First-principles data

Ni2 Sc1 Y5 Zn4 (space group C2/m, no. 12), +2% (001) biaxial strain | r2SCAN meta-GGA | density of states within about 0.4 eV of the Fermi level: 0.649 states/eV per atom | energy relative to the unstrained cell: 6.682 meV/atom | mean in-plane stress, positive in tension: 2.578 GPa
B27 FeB | PBEsol+SOC | density of states within about 0.4 eV of the Fermi level: 0.809 states/eV per atom | largest spin moment on one atom: 1.180 μB | largest orbital moment on one atom, in size: 0.025 μB; vs lab value: ordered moment 1.1 μB (for Fe, 4 K, magnetisation)
Au8 In2 Pb1 Sb4 Sn1 (space group Cmmm, no. 65), strained +3% in shear between [100] and [010] | HSEsol+SOC | density of states within about 0.4 eV of the Fermi level: 0.374 states/eV per atom
WCr10 (space group C2/m), +0.5% biaxial strain in the (010) plane | HSE06 hybrid DFT | density of states within about 0.4 eV of the Fermi level: 0.439 states/eV per atom | energy relative to the unstrained cell: 1.085 meV/atom | mean in-plane stress, positive in tension: 2.952 GPa
Cu2 In12 La1 Sr1 (space group I4/mmm, no. 139) | r2SCAN meta-GGA | density of states within about 0.4 eV of the Fermi level: 0.312 states/eV per atom
Ge1 Ni1 Pt2 (space group Fmmm, no. 69) | r2SCAN meta-GGA (remark: doubtful: the average over energy may be far from the value at the Fermi level itself, and can even change the other way) | density of states within about 0.4 eV of the Fermi level: 0.504 states/eV per atom
PtSbS (space group P213), at 6 GPa | HSE06 hybrid DFT | density of states within about 0.4 eV of the Fermi level: 0.323 states/eV per atom
Co2 O1 (space group Pnnm, no. 58), cell parameters taken from Co₂N | r2SCAN meta-GGA | density of states within about 0.4 eV of the Fermi level: 0.731 states/eV per atom | spin polarisation near the Fermi level: -89.51 % | largest spin moment on one atom: 1.977 μB
Fe2 Mn1 (space group C2/m, no. 12) | HSE03 | density of states within about 0.4 eV of the Fermi level: 0.446 states/eV per atom | largest spin moment on one atom: 3.394 μB
Al1 Au2 Cu1 Te4 (space group Aem2, no. 39), at 1.5 gigapascals | GGA-PBEsol | density of states within about 0.4 eV of the Fermi level: 0.500 states/eV per atom
ordered Zr₀.₅Ti₁.₅B (space group P1̄, no. 2), -0.75% (100) biaxial strain | HSE06 hybrid DFT | density of states within about 0.4 eV of the Fermi level: 0.428 states/eV per atom | energy relative to the unstrained cell: 1.760 meV/atom | mean in-plane stress, positive in tension: -2.805 GPa
ordered Al₄.₅Ga₁.₅N (space group P3̄m1, no. 164) | PBEsol+SOC | density of states within about 0.4 eV of the Fermi level: 0.340 states/eV per atom
Al1 Mn2 Si1 (space group I4/mmm, no. 139), (001)-layered antiferromagnetic order | r2SCAN meta-GGA | density of states within about 0.4 eV of the Fermi level: 0.439 states/eV per atom | largest spin moment on one atom: 3.013 μB | energy relative to the ferromagnetic start: -60.52 meV per Mn atom
C1 Si2 Sn9 (space group P3m1, no. 156), uniaxial strain ε = -0.8% along [11̄00] | MS-B86bl | density of states within about 0.4 eV of the Fermi level: 0.202 states/eV per atom
MoWRu2Ni4Si10 (space group C2) | OFR2 | density of states within about 0.4 eV of the Fermi level: 0.374 states/eV per atom
AgSb2Br12 (space group P-1) | HSE06+D3(BJ) | density of states within about 0.4 eV of the Fermi level: 0.225 states/eV per atom
Fe2AlB2 (space group Cmmm), spins up-up-down | DFT-LDA | density of states within about 0.4 eV of the Fermi level: 0.722 states/eV per atom | spin polarisation near the Fermi level: -4.56 % | largest spin moment on one atom: 0.847 μB | energy relative to the parallel start: 17.81 meV per Fe atom; vs lab value: Fe2AlB2 (Cmmm): ordered moment 1.22 μB (for Fe, 5 K, SQUID saturation magnetization per Fe atom)
Ru1 Si1 Ta1 (space group Pnma, no. 62), cell parameters taken from TaCoSi | GAM | density of states within about 0.4 eV of the Fermi level: 0.600 states/eV per atom
ordered Ta₀.₅Nb₀.₅N (space group P3̄m1, no. 164) | DFT-LDA | density of states within about 0.4 eV of the Fermi level: 0.288 states/eV per atom
Ir1 La1 Mn1 P2 (space group F222, no. 22) | GGA-PBEsol | density of states within about 0.4 eV of the Fermi level: 0.626 states/eV per atom
TiMoCo6 (space group I4/mmm) | GAM | density of states within about 0.4 eV of the Fermi level: 1.238 states/eV per atom
Fe2 La4 Os1 Rh1 Si8 (space group Cm, no. 8) | GGA-PBEsol | density of states within about 0.4 eV of the Fermi level: 0.547 states/eV per atom
Ca3PtPd8 (space group R-3m) | AM05 | density of states within about 0.4 eV of the Fermi level: 0.624 states/eV per atom
Au1 Cu2 Sn3 (space group P6₃/mmc, no. 194) | MS1 | density of states within about 0.4 eV of the Fermi level: 0.321 states/eV per atom
Cu1 Mg1 Sc1 Zn1 (space group P4̄3m, no. 215) | GGA-PBEsol | density of states within about 0.4 eV of the Fermi level: 0.559 states/eV per atom
Sn3Si4Ge7 (space group R3m), R3m order with 29% unlike pairs | GGA-PBEsol | density of states within about 0.4 eV of the Fermi level: 0.100 states/eV per atom
Fe2S3N (space group Cc) | BEEF-vdW | density of states within about 0.4 eV of the Fermi level: 0.322 states/eV per atom | spin polarisation near the Fermi level: -26.15 % | largest spin moment on one atom: 0.408 μB
Ag1 Ni1 (space group Pmma, no. 51), (100)-layered antiferromagnetic order | DFT-LDA | density of states within about 0.4 eV of the Fermi level: 1.728 states/eV per atom | largest spin moment on one atom: 0.000 μB
Ta7VC4 (space group Pm) | HSE06 hybrid DFT | density of states within about 0.4 eV of the Fermi level: 0.195 states/eV per atom
C4 N5 Te3 (space group P1̄, no. 2), at 4.5 gigapascals | PBEsol+D3 | density of states within about 0.4 eV of the Fermi level: 0.185 states/eV per atom
ordered NiSe₁.₅S₀.₅ (space group Cm, no. 8) | rev-vdW-DF2 | density of states within about 0.4 eV of the Fermi level: 0.497 states/eV per atom | energy relative to the C2/m order with 42% unlike pairs: -0.979 meV/atom
ZnAuAg3 (space group Cm), Cm order with 100% unlike pairs | GGA-PBEsol | density of states within about 0.4 eV of the Fermi level: 0.267 states/eV per atom